* vanadyl molybdate in P4/n: r²SCAN0 lattice constant a 6.567 Å, lattice constant c 4.326 Å; vs measured: a = 6.608, c = 4.265 Å
* gadolinium scandate in Pnma: PBEsol lattice constant a 5.717 Å, lattice constant b 7.899 Å, lattice constant c 5.446 Å; vs measured: a = 5.745, b = 7.931, c = 5.481 Å (orthorhombic perovskite, Pnma setting, powder X-ray diffraction, on the paper's own axes)
* BaHgSe2 in Pmc21: PBEsol lattice constant a 4.356 Å, lattice constant b 14.752 Å, lattice constant c 7.532 Å; vs measured: a = 4.358, b = 14.881, c = 7.59 Å (153 K, diffraction, on the paper's own axes)
* olivine cadmium orthogermanate: BLYP lattice constant a 11.534 Å, lattice constant b 6.756 Å, lattice constant c 5.333 Å; vs measured: a = 11.12, b = 6.57, c = 5.19 Å (diffraction, on the paper's own axes)
* beryllium hexaaluminate in P2₁/c: HSEsol lattice constant a 8.866 Å, lattice constant b 13.729 Å, lattice constant c 9.492 Å, cell angle β 90.03 degrees
* Cr₅B₃ in I4/mcm: r2SCAN lattice constant a 5.410 Å, lattice constant c 9.862 Å; vs measured: a = 5.46 Å (Cr5B3 type)
* cubic perovskite barium titanate: HSEsol lattice constant a 3.946 Å; vs measured: a = 4.009 Å (cubic, above 120 C transition)
* aluminum iodide in P2₁/c: vdW-DF2 lattice constant a 9.952 Å, lattice constant b 6.269 Å, lattice constant c 12.260 Å, cell angle β 107.82 degrees
* Eu in Im-3m: rev-vdW-DF2 lattice constant a 4.275 Å
* β-beryllium iodide: rev-vdW-DF2 lattice constant a 12.072 Å, lattice constant c 21.503 Å; vs measured: a = 12.19, c = 21.325 Å (diffraction)
* dolomite CaMg(CO3)2 in R-3: BEEF-vdW lattice constant a 4.871 Å, lattice constant c 16.342 Å; vs measured: a = 4.813, c = 16.022 Å (dolomite)
* LiSrBO3 in P21/c: revPBE+D3 lattice constant a 6.426 Å, lattice constant b 6.733 Å, lattice constant c 7.642 Å, cell angle β 122.10 degrees; vs measured: a = 6.476, b = 6.684 Å (diffraction, on the paper's own axes)
* barium nickel tantalate in P-3m1: PBE+U lattice constant a 5.813 Å, lattice constant c 7.151 Å; vs measured: a = 5.755, c = 7.075 Å (diffraction)
* orthorhombic zinc monoarsenide: MS2 lattice constant a 5.617 Å, lattice constant b 7.175 Å, lattice constant c 7.491 Å; vs measured: a = 5.677, b = 7.28, c = 7.559 Å (X-ray diffraction, on the paper's own axes)
* m-zirconia: PBE+D3 lattice constant a 5.148 Å, lattice constant b 5.233 Å, lattice constant c 5.322 Å, cell angle β 99.45 degrees; vs measured: a = 5.145, b = 5.208 Å (monoclinic (baddeleyite), on the paper's own axes)
* palladium iodate in Pbca: revTPSS lattice constant a 5.979 Å, lattice constant b 6.095 Å, lattice constant c 15.011 Å; vs measured: a = 5.839, b = 6.037, c = 15.071 Å (293 K, diffraction, on the paper's own axes)